We ran DFT-PBE on monoclinic ScCu3In2O6 [#12] (-2.25% axial strain in the [100] direction) and found that its lattice constant a is 11.51 Å, its length of lattice vector b is 3.343 Å, its lattice parameter c is 9.789 Å, its density ρ is 5.604 g/cm3, its mean NN distance is 1.920 Å and its minimum distance from Cu to its nearest neighbors is 1.829 Å.

When tetragonal HfZrTi2O8 [#115] (-2.4% (110) biaxial strain) is calculated with AM05, the strain-induced change in total energy is 8.408 meV atom⁻¹ and the mean in-plane normal stress in the tension-positive convention is -4.493 GPa.

We ran DFT-PBE on GeBi2S2Te2 [I-4m2] and found that its volume is 28.7 Å³/atom.

We ran DFT-PBE on trigonal TaNb2N3 [#164] and found that its volume is 10.8 Å³/atom.

When monoclinic SrSnO2 [#11] (applied [001]–[010] shear of +1.5%) is calculated with DFT-PBE, the effective mass of electrons is 0.97 m₀.

When α-cadmium sulfate [#31] (-1.5% axial strain in the [001] direction) is calculated with PBE0@PBE, the calculated direct gap E_g,dir is 5.918 eV.

We ran DFT (LDA) on orthorhombic Au2SiP2 [#63] (at a pressure of 3 GPa) and found that its calculated E_gap is 0.00 eV.

In the lab, Pd (Fm-3m) shows a shear modulus of 43 GPa (polycrystal), a Young's modulus of 117 GPa (99.5% purity), a C11 of 227 GPa (cubic, single crystal, 298 K, adiabatic) and a C12 of 176 GPa (cubic, single crystal, 298 K, adiabatic). We ran SCAN on Pd (palladium) and found that its electronic density of states near the Fermi level (within about 0.2 eV) is 2.021 states/eV per atom, its average Fermi velocity is 3.007 10⁵ m/s, its polycrystalline shear modulus in the Voigt-Reuss-Hill approximation is 43.35 GPa, its VRH Young's modulus is 121.3 GPa, its C11 is 230.5 GPa and its C12 is 184.2 GPa.

When tetragonal GeBiSbSe4 [#119] is calculated with PET-OMat-S (machine-learned potential), the volume is 27.4 Å³/atom.

We ran PET-OMat-S (machine-learned potential) on trigonal VMoAs2 [#156] and found that its C44 is 153.4 GPa, its Voigt-Reuss-Hill Poisson ratio ν_VRH is 0.242, its polycrystalline P-wave velocity is 6.013 km/s, its transverse sound velocity v_t of the polycrystalline aggregate is 3.509 km/s and its Θ_D (elastic) is 461.5 K.

As measured, GaAs (F-43m) has a volume of 22.59 Å³/atom (diffraction). When WZ gallium arsenide is calculated with GFN1-xTB (tight binding), the volume is 24.1 Å³/atom.

Experiment gives SnO2 (P42/mnm) a band gap of 3.6 eV (bulk). We ran GW (G₀W₀@PBE) on anatase-type tin dioxide and found that its calculated E_gap is 3.12 eV.

We ran DFT-PBEsol on trigonal GaAl2N3 [#156] (+3% axial strain in the [0001] direction) and found that its volume is 11.0 Å³/atom.

When tetragonal Na3PtO2 [#136] is calculated with DFT-PBE, the volume is 17.2 Å³/atom.

When rhombohedral ordered GaAs0.25Sb0.75 [#160] (+4.5% biaxial (0001) strain at constant perpendicular cell length) is calculated with PBE+D3(BJ), the mean in-plane normal stress in the tension-positive convention is 4.745 GPa.

When a two-dimensional structure of TiSSe (at the lattice parameters of ZrSSe) is calculated with hybrid DFT (HSE06), the EA is 5.23 eV.

When monoclinic YAl3N4 [#6] is calculated with PET-MAD-S 1.6 (machine-learned potential), the heat of formation is -1.52 eV atom⁻¹.

As measured, unstrained NbP (I41md) has a band gap of 0 eV (a metal, no gap). When orthorhombic NbP (niobium phosphide) [#62] (+2.4% (100) biaxial strain) is calculated with WC, the calculated E_gap is 0.00 eV.

We ran DFT (r2SCAN) on orthorhombic La3YV4O16 [#21] and found that its net spin moment is 0.00 μB per atom.

When La2VMoN4 [P-6m2] is calculated with DFT-PBEsol, the volume is 12.1 Å³/atom.

We ran DFT-PBE on trigonal MgGe2ZnO4 [#156] and found that its direction-averaged hole mass m_h (harmonic mean) is 1.253 m₀.

When tetragonal Li3Co4O4F3 [#139] (-2% (001) biaxial strain) is calculated with DFT-PBE, the net spin moment is 0.78 μB per atom.

We ran DFT-PBE on orthorhombic CoAl2 [#65] (at a pressure of 5 GPa) and found that its volume is 12.5 Å³/atom.

In the lab, unstrained NbSe2 (2H, P63/mmc) shows a band gap of 0 eV (a metal, no gap). When 1T-niobium diselenide (at the lattice parameters of CrSe2) is calculated with rVV10, the calculated E_gap is 0.00 eV.

We ran DFT-PBEsol on a two-dimensional structure of TaAsCl (uniaxially strained by +1.6% along a shortest lattice vector) (remark: doubtful: the cells may differ in a second way, such as a distortion that only some of them made, so their differences needn't come from the stated change) and found that its lowest optical phonon frequency at Γ (imaginary shown as negative) is 92.93 cm^-1.

We ran PBE+D2 on hexagonal Pd6GeSi2 [#174] (remark: doubtful: the k-mesh, or the interpolation on it, may be too coarse) and found that its electronic density of states near the Fermi level (within about 0.2 eV) is 0.223 states/eV per atom.

We ran DFT-PBEsol on rhombohedral Mg2TiSnO6 [#146] (remark: without LO-TO splitting) and found that its highest Γ-point phonon frequency is 670 cm^-1.

When PtNiCu3 [P3m1] is calculated with SCAN, the calculated E_gap is 0.00 eV.

In experiments on CdZnSe2 (alloy, F-43m), the band gap is 2.1 eV (experimental value quoted from Adachi's 2009 compilation). We ran DFT-PBEsol on CdZnSe2 [R3m] and found that its calculated direct gap E_g,dir is 0.618 eV.

When tetragonal Fe7Co4Ni3 [#99] (applied [110]–[001] shear of +0.75%) is calculated with DFT-PBEsol, the electronic density of states near the Fermi level (within about 0.4 eV) is 1.059 states/eV per atom, the DOS spin polarization near E_F is -68.07 %, the maximum local spin moment is 2.705 μ_B, the strain-induced change in total energy is 0.238 meV atom⁻¹ and the shear stress component is 0.917 GPa.

We ran PET-OMat-S (machine-learned potential) on orthorhombic TiVGe2 [#65] and found that its heat of formation is -0.27 eV atom⁻¹.

We ran PET-OMat-S (machine-learned potential) on Hg2STe [R3m] (on the lattice of Cd2STe) and found that its lowest optical phonon frequency at Γ (imaginary shown as negative) is 14.79 cm^-1.